{"compound": "LaTiTaO6", "space_group": "P-31c", "method": "PBE", "ΔH_f [eV/atom]": -3.18}
{"compound": "B₃O₄F", "space_group": "Pca2₁, #29", "method": "DD-r2SCANH", "bandgap difference (lowest direct − fundamental, DD-r2SCANH) [eV]": 0.22}
{"compound": "monoclinic Sr₂CoWO₆", "method": "r2SCANh", "atomic volume [A^3/atom]": 12.3, "experiment": "volume 12.39 Å³/atom (diffraction)"}
{"compound": "Li₂FeCrO₄", "space_group": "P2/c, #13", "method": "r2SCAN+U", "largest site-resolved magnetic moment [μ_B]": 3.98, "magnetization [T]": 0.00, "magnetic energy difference ΔE = E_other − E_FM (lowest-energy other order) [meV per magnetic atom]": -26}
{"compound": "PbMn4O5", "space_group": "R-3m", "method": "r2SCAN with spin-orbit coupling, self-consistent", "self-consistent r2SCAN magnetocrystalline anisotropy constant K [MJ/m³]": -1.70, "MCA energy per magnetic atom calculated self-consistently with r²SCAN [meV]": -0.321}
{"compound": "KTaWO₆", "space_group": "Ima2, #46", "method": "DD-r2SCANH with spin-orbit coupling", "bandgap difference (lowest direct − fundamental, DD-r2SCANH) [eV]": 0.20}
{"compound": "Rb2PdI5Br", "space_group": "Fmm2", "method": "r2SCAN+rVV10", "density ρ [g/cc]": 4.92, "energy relative to the most stable decomposition products [meV per atom]": 21, "cohesive energy [eV/atom]": 2.56}
{"compound": "CuMn(OH)2F2", "space_group": "Cc", "method": "r2SCAN", "ΔH_f [eV/atom]": -1.65}
{"compound": "Na₄SiS₄", "space_group": "P4̄3m, #215", "method": "PBE", "net magnetization [Bohr magnetons per atom]": 0.00}
{"compound": "Cs₂NiFeO₄", "space_group": "P222₁, #17", "method": "r2SCAN+U", "density ρ [g/cc]": 5.10, "energy relative to the most stable decomposition products [meV per atom]": 37}
{"compound": "tetragonal LaOF", "method": "r2SCAN0", "net magnetization [Bohr magnetons per atom]": 0.00}
{"compound": "Li₆Ca₂N", "space_group": "P4/mmm, #123", "method": "r2SCAN+rVV10", "density ρ [g/cc]": 1.14, "energy relative to the most stable decomposition products [meV per atom]": 78, "cohesive energy [eV/atom]": 2.34, "DOS(E_F) [per eV per atom]": 0.47}
{"compound": "GdMg7", "space_group": "Fm-3m", "method": "r2SCAN", "atomic volume [A^3/atom]": 24.5}
{"compound": "MgMnCl₄", "space_group": "P2/c, #13", "method": "r2SCAN+U", "ΔH_f [eV/atom]": -1.89}
{"compound": "Pb4S3Br2", "space_group": "Cmcm", "method": "r2SCAN+rVV10", "ΔH_f [eV/atom]": -0.76}
{"compound": "TlAgOF₂", "space_group": "Cmcm, #63", "method": "r2SCAN", "ΔH_f [eV/atom]": -1.26}
{"compound": "NaPF₆", "space_group": "Fm3̄m, #225", "method": "r2SCAN", "atomic volume [A^3/atom]": 14.6, "experiment": "volume 13.79 Å³/atom (diffraction)"}
{"compound": "Li₃Mg₂Zr₂B₂", "space_group": "P6̄m2, #187", "method": "r2SCAN", "net magnetization [Bohr magnetons per atom]": 0.00}
{"compound": "Ag₃Mn₄O₈", "space_group": "P2/m, #10", "method": "r2SCAN+U", "ΔH_f [eV/atom]": -1.46}
{"compound": "Be₅Al", "space_group": "F4̄3m, #216", "method": "PBE", "atomic volume [A^3/atom]": 9.3}
{"compound": "Bi4CdSe7", "space_group": "P-3m1", "method": "HSE06", "theoretical minimum direct energy gap [eV]": 0.73}
{"compound": "Rb₂SmScTe₄", "space_group": "R3̄m, #166", "method": "r2SCAN+rVV10", "atomic volume [A^3/atom]": 36.1}
{"compound": "BiCu₃S₃", "space_group": "R3c, #161", "method": "r2SCAN", "bulk modulus B_0 [GPa]": 42}
{"compound": "fluorite-type HgF₂", "method": "r2SCAN", "atomic volume [A^3/atom]": 14.2, "experiment": "volume 14.17 Å³/atom (diffraction)"}